Simulation summary

Within MACE-MPA-0+D3(BJ) (machine-learned potential), substitutional gallium on the indium site (site 3 of 3) in ordered In0.5Al0.5N (space group P3m1) (1 of 9 replaced) is found to have a substitutional energy of -1.49 eV. Within SCAN, a 2D sheet of HfSn3S6Se2 (remark: doubtful: it includes the strain energy of another functional's geometry) is found to have an E_mix (reference: Sn2S3Se and Hf2S3Se sheets of the same type) of 43.03 meV/atom. Within DFT-r2SCAN, a neutral sulfur-site vacancy (site 2 of 2) in Zn3S2Se (space group P2_1) (24-atom supercell) is found to have an average displacement of first-nearest-neighbor atoms away from the defect site of -0.085 Å and a greatest distance moved by any host atom of 0.664 Å. The (11-20) surface of Ag3Al4 (space group R3m) (4.4 Å film) was studied in DFT-PBE (remark: doubtful: it includes the strain energy of another functional's geometry), where its surface energy per unit area equals 0.99 J/m2. The (10-10) surface of Hf2ZrC3 (space group P-3m1) (film thickness 8.6 Å) was studied in PET-OMat-S (machine-learned potential), where its surface energy per unit area equals 3.56 J/m2. Within DFT-PBE, the (100) surface of PdNiSi2 (space group Pmn2_1) (film thickness 6.8 Å) (remark: doubtful: it includes the strain energy of another functional's geometry) is found to have a surface energy per unit area of 1.69 J/m2. Se substituting for Sb (site 2 of 2) in Ga2AsSb (space group R3m) (1 in 8) was studied in DFT-PBEsol (remark: doubtful), where its substitutional energy equals -0.28 eV. Within DFT-PBE, a neutral Hg interstitial in Cd4HgS5 (space group Cm) (30-atom cell, from the pure elements) is found to have an energy of formation of 2.11 eV. A 2D sheet of HfSnS2Se2 (space group Pm) (2 layers thick) was studied in DFT (LDA) (remark: doubtful), where its E_vac − EF equals 6.03 eV. MgHg2Te3 (space group I-4m2) was studied in DFT-PBEsol, where its cell volume per atom equals 34.1 Å3/atom. A 2D sheet of BN (boron nitride) (space group P-6m2) (2 layers thick) was studied in r²SCAN+rVV10, where its hole effective mass mh* harmonically averaged over directions equals 1.465 m_e. Within DFT-PBEsol, neutral silicon on the carbon site (site 2 of 2) in 4H-carborundum (32-atom supercell) is found to have a calculated widest gap in the density of states around EF of 0.412 eV and a calculated HOMO-LUMO gap of 0.412 eV. In the lab, undoped SiC (4H, P63mc) shows a band gap of 3.26 eV (below 5 K). The (0001) surface of MgNi4S6 (space group R-3) (film thickness 16.0 Å) was studied in DFT-PBEsol, where its surface energy per unit area equals 0.99 J/m2. Within MACE-MPA-0+D3(BJ) (machine-learned potential), a neutral Cl vacancy in ZrPCl (space group P3m1) (under +2.4% of biaxial strain in the (0001) plane, 27-atom cell, from the pure elements) is found to have an energy of formation of 3.69 eV. Within PET-OMAD-S (machine-learned potential), substitutional bromine on the selenium site (4-fold site) in wilkmanite (trinickel tetraselenide) (1 of 16 replaced) is found to have a substitutional energy of 0.30 eV. Within DFT (LDA), a neutral antimony-site vacancy (next to 3 Se and 3 Te) in a sheet of Sb2Se2Te (35-atom supercell) is found to have a geometric thickness (center to center of the outermost atoms) of 6.897 Å, an average displacement of first-nearest-neighbor atoms away from the defect site of -0.194 Å and a greatest distance moved by any host atom of 0.435 Å. bcc elemental iron was studied in DFT-PBEsol, where its N(E) within ~0.4 eV of EF equals 0.937 states/eV per atom, its spin polarization near EF equals 34.69 % and its maximum local spin moment equals 2.091 Bohr magnetons. When it is measured, the ordered moment is 2.2 μB (for Fe, neutron scattering). Within vdW-DF-C09, TiGeN2O (space group Cm) is found to have a calculated widest gap in the density of states around EF of 2.260 eV and a calculated HOMO-LUMO gap of 2.260 eV. Within DFT-PBE, the (010) surface of SnSi2Ge3 (space group Imm2) (18.2 Å film with H-terminated surfaces) is found to have an E_vac − E_CBM of 3.65 eV. The (100) surface of LiCoPO4 (lithium cobalt(II) phosphate) (space group I-4) (film thickness 4.8 Å) was studied in DFT-PBEsol, where its net magnetic moment μ equals 0.43 μB per atom. The (100) surface of YMnSi (space group P4/nmm) (film thickness 7.7 Å) was studied in DFT-PBEsol, where its nearest-neighbor distance averaged over all atoms equals 2.484 Å, its z_max − z_min of the slab's atomic positions equals 5.890 Å and its closest atom–atom distance equals 2.307 Å. Within SevenNet-l3i5 (machine-learned potential), Mg4AgAu3 (space group Im-3m) is found to have a G_VRH of 10.15 GPa, an isotropic Young's modulus in the Voigt–Reuss–Hill (VRH) scheme of 29.18 GPa, an ω_max(Γ) of the simulation cell of 240.1 cm-1 and an enthalpy of mixing ΔH_mix from the Pm-3m end members MgAu and MgAg of 2.284 meV/atom. A 2D sheet of GeS2 (germanium disulphide) (space group P4_2/nmc) (1-layer-thick film) was studied in HSE06@PBE, where its calculated Eg (direct) equals 2.780 eV. ScNbS4 (space group P2/m) was studied in PBE+D3(BJ), where its unit cell dimension a equals 5.552 Å, its lattice parameter b equals 3.487 Å, its length of lattice vector c equals 6.139 Å, its ρ equals 3.717 g/cc, its nearest-neighbor distance averaged over all atoms equals 2.459 Å and its β angle of the conventional unit cell equals 90.08 °.